DFT results

formula & symmetry & system & theory & remark & result & experiment \\
\hline
wakefieldite (YVO$_4$) & - & - & r²SCAN+D3 & of the electrons alone, at long wavelengths & n 1.99; optical anisotropy Δn 0.187 & refractive index = 1.97 (at 800 nm), size of the birefringence = 0.2268 (single crystal, at 589 nm, positive uniaxial) \\
orthorhombic BiTaO$_4$ & - & - & r²SCANh & - & electronic contribution to the dielectric constant 5.05 & - \\
2H-GaS & - & - & r²SCAN0 & - & calculated bandgap energy 3.4 eV & band gap = 2.5 eV \\
zinc-blende CdTe & F-43m & on the r2SCAN+rVV10 structure & r²SCAN with spin-orbit coupling & by independent particles and with the shift to HSE06's gap, at long wavelengths & n 2.69; optical anisotropy Δn 0.000 & refractive index = 2.67 (at 2000 nm) \\
CsSc(SeO$_3$)$_2$ & Pnma & - & revTPSS & - & cell length a 17.973 Å; b 5.648 Å; cell parameter along the c axis 7.099 Å & a = 17.48, b = 5.604, c = 6.992 Å (298 K, diffraction, on the paper's own axes) \\
Cu$_2$Sb & P4/nmm & - & AM05 & - & atomic volume 16 Å3/atom & volume = 16.28 Å³/atom (diffraction) \\
UN & Fm-3m & - & vdW-DF3-opt2 & - & atomic volume 14 Å3/atom & volume = 14.56 Å³/atom (diffraction) \\
rock-salt VN & Fm-3m & - & vdW-DF2 & - & bulk modulus B 237 GPa & VN (Fm-3m): bulk modulus = 268 GPa (single crystal, film, Voigt-Reuss-Hill average of measured single-crystal elastic constants) \\
antifluorite Rb$_2$O & Fm-3m & - & HSEsol & - & calculated smallest direct gap 3.55 eV & - \\
Ce$_2$O$_3$ & P-3m1 & - & BEEF-vdW & - & ΔE$_f$ -3.4 eV atom⁻¹ & formation enthalpy = -1822.6 kJ/mol (298 K) \\
tetragonal Fe$_2$B & - & - & AM05 & - & ΔE$_f$ -0.4 eV atom⁻¹ & formation enthalpy = -66.89 kJ/mol (powder, 298 K) \\
YNiAl$_2$ & Cmcm & - & r²SCAN+rVV10 & - & cell length a 4.025 Å; b 10.254 Å; cell parameter along the c axis 6.819 Å & - \\
antifluorite Mg$_2$Sn & Fm-3m & - & r²SCAN+D3 & - & shear modulus (isotropic average) 37.9 GPa; polycrystalline Young's modulus E 90.1 GPa; isotropic Poisson's ratio 0.189; single-crystal elastic constant C11 91.7 GPa; single-crystal elastic constant C12 26.4 GPa; single-crystal elastic constant C13 26.4 GPa & shear modulus = 34.2 GPa (Voigt average from measured stiffnesses), C11 = 82.4 GPa (300 K), C12 = 20.8 GPa \\
Bi2Hg3S2Cl8 & C2/m & - & HSE06, corrected for spin-orbit coupling & - & ΔE$_f$ -0.7 eV atom⁻¹ & - \\
half-Heusler TiCoSb & F-43m & - & HSE06, corrected for spin-orbit coupling & - & calculated bandgap energy 1.4 eV & - \\
olivine Cd$_2$GeO$_4$ & - & - & MS2 & - & cell length a 11.198 Å; b 6.581 Å; cell parameter along the c axis 5.219 Å & a = 11.12, b = 6.57, c = 5.19 Å (diffraction, on the paper's own axes) \\
Ba$_6$Al$_4$(B$_6$O$_{13}$)(B$_6$O$_{14}$)(BO$_3$)$_2$ & P-1 & - & HSEsol & - & cell length a 6.982 Å; b 13.819 Å; cell parameter along the c axis 14.614 Å; unit cell angle ∠(b, c) 86.60 °; interaxial angle β 89.13 °; angle between the a and b axes 83.62 ° & - \\
B1 LiF & - & - & HSE06+D3 & - & ε$_s$ 8 & static permittivity = 9.27 (NaCl structure) \\
cadmoselite (CdSe) & - & - & HSE06 & - & calculated bandgap energy 1.5 eV & band gap = 1.7 eV (hexagonal) \\
K2AgVS4 & Fddd & - & BEEF-vdW & - & calculated smallest direct gap 1.44 eV & - \\
BaMn2As2 & I4/mmm & - & B3LYP & in its own antiferromagnetic order & net magnetization 0.0 μB per atom & - \\
B2 TiRu & Pm-3m & - & LDA & - & cell length a 3.021 Å & a = 3.06 Å \\
rock-salt CoO & Fm-3m & - & revPBE & the same as without the splitting, since it is a metal in revPBE & NAC-corrected ω$_{max}$ at Γ 340 cm-1 & zone-centre LO phonon = 552 cm⁻¹ (rock-salt, 298 K, IR reflectance) \\
perovskite BaZrS$_3$ & Pnma & using the r2SCAN-rVV10 relaxed structure & G0W0 from PBE & - & calculated bandgap energy 2.0 eV & band gap = 1.92 eV (single crystal, 295 K, band-to-band photoluminescence) \\